* orthorhombic NiGeSb (010) (#61): r²SCAN (remark: on (010), O next to Ge, H to Sb) barrier to splitting gaseous H2O in r2SCAN 0.62 eV, barrier to splitting adsorbed H2O in r2SCAN 0.82 eV, transition-state energy for splitting H2O in r2SCAN 0.616 eV, energy of H2O's fragments side by side in r2SCAN 0.46 eV
* tetragonal FeLaGeH (#129): r²SCAN largest atomic moment 2.81 μB, magnetisation 0.00 T, size of the spin polarisation at Fermi level 0.00 %, lead of parallel spins over the best other order -101 meV per magnetic atom
* cubic TaHf<sub>2</sub>N<sub>4</sub> (#227): r²SCAN density 11.09 g/cm³, energy above competing phases 104 meV/atom, cohesive energy 7.29 eV/atom, states at Fermi level 0.39 per eV per atom
* tetragonal Ca<sub>15</sub>SrGe<sub>16</sub>N<sub>32</sub> (101) (#82): r²SCAN surface energy 1.62 J/m²
* α-SnO (P4/nmm), no spin: r²SCAN volume 17.9 Å³ per atom [expt.: SnO (P4/nmm): volume 18.13 Å³/atom (296 K, diffraction)]
* monoclinic Ti<sub>8</sub>C<sub>3</sub>N<sub>2</sub> (#12): r²SCAN density 4.74 g/cm³, energy above competing phases 17 meV/atom, cohesive energy 6.55 eV/atom, states at Fermi level 0.44 per eV per atom
* Ca7Sn16NbO32 (Cm): r2SCANh density 5.46 g/cm³, energy above competing phases 168 meV/atom
* monoclinic IrMgLa<sub>2</sub>O<sub>6</sub> (#14): GGA-PBEsol shear modulus 54 GPa, Young's modulus 147 GPa
* BiCu2O4 (I41/a), (101) surface: r2SCAN+rVV10 surface energy 1.23 J/m²
* triclinic Ba<sub>7</sub>Sr<sub>8</sub>GeO<sub>32</sub> (#1): r²SCAN volume 15.7 Å³ per atom
* orthorhombic WNbS<sub>4</sub> (#59): r2SCAN+D4 volume 19.0 Å³ per atom
* tetragonal Cd<sub>2</sub>Hg<sub>2</sub>MgSe<sub>5</sub> (#119): HSE theoretical least direct gap 0.97 eV